Computed values

| formula | space group | system | theory | remark | volume [Å³ per atom] | experiment |
|---|---|---|---|---|---|---|
| ordered SnS$_{1.75}$Se$_{0.25}$ | Pm, #6 | -3% uniaxial strain along [100] | PBE+D3(BJ) | - | 23 | - |
| marcasite-type iron diselenide | Pnnm, #58 | - | TPSS | doubtful | 17 | volume 16.48 Å³/atom (50 K, diffraction) |
| Mo2S2SeTe | P3m1 | - | PBE+D3(BJ) | - | 19 | - |
| NaSr$_2$SiI | P4mm, #99 | - | DFT-r2SCAN | - | 43 | - |
| Zr-Cu compound Zr$_3$Cu | Pm$\bar{3}$m, #221 | -1.5% uniaxial strain along [111] | revPBE | - | 20 | - |
| TaTiN$_2$ (tantalum titanium nitride) | P4/mmm, #123 | +0.8% biaxial strain in the (001) plane | revPBE | - | 10 | - |
| SiGe | Cm | -1% biaxial strain in the (010) plane | PET-MAD-S 1.6 (machine-learned potential) | - | 21 | - |
| Mo6RuNi | Pm-3 | -1.5% uniaxial strain along [001] | PET-OMat-S (machine-learned potential) | - | 15 | - |
| Co-Al compound CoAl$_3$ | Pm$\bar{3}$m, #221 | - | DFT-r2SCAN | - | 13 | - |
| MgCo$_6$Ge$_6$ (magnesium cobalt germanide) | P6/mmm, #191 | +2.4% uniaxial strain along [11-20] | DFT-r2SCAN | - | 13 | unstrained MgCo6Ge6 (P6/mmm): volume 13.27 Å³/atom (diffraction) |
| pyrite-type ruthenium diselenide | - | - | DFT (LDA) | - | 17 | volume 17.42 Å³/atom (diffraction) |
| ordered In$_{0.5}$Ga$_{0.25}$Sc$_{0.25}$N | P3m1, #156 | - | MACE-MPA-0 (machine-learned potential) | - | 15 | - |
| Mg-Al compound Mg$_3$Al | Pm$\bar{3}$m, #221 | - | PET-OMat-S (machine-learned potential) | - | 21 | - |
| Ga6AlSb7 | Cm | - | DFT-PBE | - | 30 | - |
| NbWMo$_2$S$_8$ (niobium tungsten molybdenum sulfide) | P3m1, #156 | +2.25% biaxial strain in the (0001) plane | GFN1-xTB (tight binding) | - | 18 | - |
| AlCoTeSe | P3m1, #156 | - | DFT (LDA) | - | 18 | - |
| GaBSb$_2$ | C2/m, #12 | - | SevenNet-0 (machine-learned potential) | - | 20 | - |
| ZnTe (zinc telluride) | F$\bar{4}$3m, #216 | +2% biaxial strain in the (001) plane | bond-order (force field) | - | 28 | unstrained ZnTe (F-43m): volume 28.08 Å³/atom (diffraction) |
| ordered Cd$_{0.5}$Zn$_{0.5}$Te | R$\bar{3}$m, #166 | - | PET-OMAD-S (machine-learned potential) | - | 25 | - |
| δ3-molybdenum mononitride | - | - | DFT-PBEsol | - | 10 | volume 10.01 Å³/atom (diffraction) |
| Au-Cu-Sn compound AuCuSn$_2$ | Imm2, #44 | +1% biaxial strain in the (010) plane | SevenNet-0 (machine-learned potential) | - | 22 | - |
| cubic perovskite strontium titanate | - | +1.2% uniaxial strain along [110] | DFT-PBE | - | 12 | unstrained SrTiO3 (Pm-3m): volume 11.85 Å³/atom (diffraction) |
| ordered Cd$_{0.25}$Zn$_{0.75}$S | P3m1, #156 | - | DFT-PBEsol | - | 21 | - |
| HfNbN2 | P4/mmm | - | MACE-MPA-0 (machine-learned potential) | - | 11 | - |